DFT results

Q: What does an optimally tuned hybrid with spin-orbit coupling give for double perovskite Ba2ZnMoO6?
A: The theoretical band gap is 3.87 eV.

Q: What does DFT (r2SCAN) give for orthorhombic intermetallic Nd3Pt4Zn4 (Immm, #71) (remark: 4f levels left out)?
A: The theoretical band gap is 0.00 eV.

Q: What does r2SCAN0 give for rhombohedral strontium zirconium oxide Sr2Zr7O16 (R-3, #148)?
A: The theoretical band gap is 6.88 eV.

Task: estimate the hybrid DFT (HSE06) result for monoclinic Na2Mo3Te3O16 (C2, #5).
Answer: theoretical band gap 3.57 eV
Experimentally, Na2Mo3Te3O16 (C2) has a band gap of 2.95 eV.

Q: What does hybrid DFT (HSE06) give for orthorhombic scandium orthovanadate (ScVO4) (Cmcm, #63)?
A: The theoretical band gap is 4.71 eV.
When ScVO4 (I41/amd) is measured, the optical gap is 3.49 eV (77 K, lowest band of the luminescence excitation spectrum).

Task: estimate the r2SCANh result for normal spinel cobalt gallate.
Answer: theoretical band gap 3.02 eV
Experimentally, it has an optical gap of 3.55 eV (spinel, single crystal, ellipsometry).

Q: What does DFT (r2SCAN) give for TmPd6Si4 (P-6m2) (remark: 4f levels left out)?
A: The theoretical band gap is 0.00 eV.

Task: estimate the DFT (PBEsol) result for hexagonal pentatitanium trisilicide (Ti5Si3) (P63/mcm, #193).
Answer: theoretical band gap 0.00 eV
Experiment gives it a band gap of 0 eV (metallic, no gap).

Q: What does hybrid DFT (HSE06) give for double perovskite lanthanum magnesium titanate?
A: The theoretical band gap is 4.95 eV.

Q: What does hybrid DFT (HSE06) give for rhombohedral potassium zinc phosphide KZn4P3 (R-3m, #166)?
A: The theoretical band gap is 1.20 eV.

Q: What does hybrid DFT (HSE06) give for orthorhombic dilithium acetylide (Li2C2) (Immm, #71)?
A: The theoretical band gap is 4.68 eV.

Task: estimate the hybrid DFT (HSE06) result for BaMg(CO3)2 (R-3c).
Answer: theoretical band gap 6.24 eV

Q: What does DD-RSH-CAM with spin-orbit coupling give for monoclinic BiIn7Si8O28 (C2, #5)?
A: The theoretical band gap is 5.67 eV.

Task: estimate the hybrid DFT (HSE06) result for Cd4Te3Se (I-42m).
Answer: theoretical band gap 1.50 eV

Task: estimate the hybrid DFT (HSE06) result for sulvanite (Cu3VS4).
Answer: theoretical band gap 2.03 eV
Experimentally, it has a band gap of 1.3 eV (infrared absorption edge).

Task: estimate the DFT (r2SCAN) result for monoclinic calcium iridium boride CaIrB (C2/m, #12).
Answer: theoretical band gap 0.00 eV

Q: What does GW (G0W0@HSE06) give for trigonal GeSb4Se7 (P-3m1, #164) (start: HSE06)?
A: The theoretical band gap is 0.52 eV.

Task: estimate the r2SCAN+rVV10 result for monoclinic Co6C13O12S2 (Cc, #9).
Answer: theoretical band gap 1.73 eV

Task: estimate the r2SCAN0 result for Ba7Sr8Pd(O2)16 (P1).
Answer: theoretical band gap 4.69 eV

Q: What does hybrid DFT (HSE06) give for orthorhombic NaGe3P3 (Pmc21, #26)?
A: The theoretical band gap is 1.80 eV.
As measured, it has an optical gap of 2.06 eV (at an unstated temperature, by diffuse reflectance).

Task: estimate the hybrid DFT (HSE06) result for trigonal calcium zinc oxide CaZn4O5 (P3m1, #156).
Answer: theoretical band gap 1.99 eV

Task: estimate the hybrid DFT (HSE06) result for Ba19In9N9 (C2/m).
Answer: theoretical band gap 0.00 eV

Task: estimate the hybrid DFT (HSE06) result for monoclinic lanthanum zirconium oxide La2Zr3O9 (C2/m, #12).
Answer: theoretical band gap 4.86 eV

Task: estimate the DFT (r2SCAN) result for orthorhombic praseodymium nickel germanide Pr2Ni3Ge5 (Ibam, #72) (remark: 4f levels left out).
Answer: theoretical band gap 0.00 eV